First-principles data

In the lab, unstrained TiO2 (anatase, I41/amd) shows a smallest direct gap of 3.5 eV. DFT (PBEsol) gives anatase (titanium(IV) oxide) (uniaxial strain ε = +2.4% along [001]) a calculated smallest valence-to-conduction band gap at the same k-point of 2.492 eV.
In the lab, CdTe (P63mc) shows a band gap of 1.47 eV (film, UV-Vis absorption). DFT (PBEsol) predicts that hexagonal cadmium(II) telluride has a calculated smallest valence-to-conduction band gap at the same k-point of 0.689 eV.
GFN1-xTB (tight binding) predicts that Mo2 S1 Se3 (P3m1) (+1% (0001) biaxial strain) (remark: doubtful: it relaxed to a cell whose proportions differ from the given one's by over 8%) has a calculated smallest valence-to-conduction band gap at the same k-point of 0.830 eV.
PBE+D3(BJ) predicts that Ga4 S3 Se1 (P3m1) (+0.75% (0001) biaxial strain) has a calculated smallest valence-to-conduction band gap at the same k-point of 1.164 eV.
DFT (PBEsol) gives Ba2 O6 Ti1 Zr1 (P4/mmm) a calculated smallest valence-to-conduction band gap at the same k-point of 2.260 eV.
HSE06@PBE gives Cd3 Mg1 Te4 (P3m1) (uniaxial strain ε = +2% along [11-20]) a calculated smallest valence-to-conduction band gap at the same k-point of 1.557 eV.
When BN (hexagonal (layered), P63/mmc) is measured, the smallest direct gap is 6.42 eV (film, 300 K, photocurrent excitation spectroscopy). rev-vdW-DF2 gives boron nitride (Fm-3m) a calculated smallest valence-to-conduction band gap at the same k-point of 5.803 eV.
DFT (PBE) predicts that Ce3TiO8 (P4/mmm) has a calculated smallest valence-to-conduction band gap at the same k-point of 1.426 eV.
HSE06 hybrid DFT predicts that cubic Rb2KGaF6 has a calculated smallest valence-to-conduction band gap at the same k-point of 8.079 eV.
PW91 gives MgHgH3F (Amm2) (at 4 GPa) a calculated smallest valence-to-conduction band gap at the same k-point of 1.119 eV.
DFT-LDA gives WMoTe4 (Pmmn) (-0.75% uniaxial strain along [001]) a calculated smallest valence-to-conduction band gap at the same k-point of 0.868 eV.
GLLB-SC predicts that Ge1 O4 Sn1 (Cmmm) (+1.5% (001) biaxial strain) has a calculated smallest valence-to-conduction band gap at the same k-point of 2.702 eV.
r2SCAN meta-GGA gives Pb2ZrTiO6 (P4/mmm) (at 2.5 GPa) a calculated smallest valence-to-conduction band gap at the same k-point of 2.027 eV.
r²SCAN0 predicts that Cd1 Mg1 Se2 (P3m1) has a calculated smallest valence-to-conduction band gap at the same k-point of 3.353 eV.
PBE0 predicts that portlandite CaH2O2 (-1.5% (0001) biaxial strain) has a calculated smallest valence-to-conduction band gap at the same k-point of 6.892 eV.
In experiments on HGaO2 (Pnma), the band gap is 5.27 eV (film). DFT (PBEsol) predicts that α-HGaO2 (Pnma) (+1.5% strain along [010], no Poisson relaxation) has a calculated smallest valence-to-conduction band gap at the same k-point of 3.503 eV.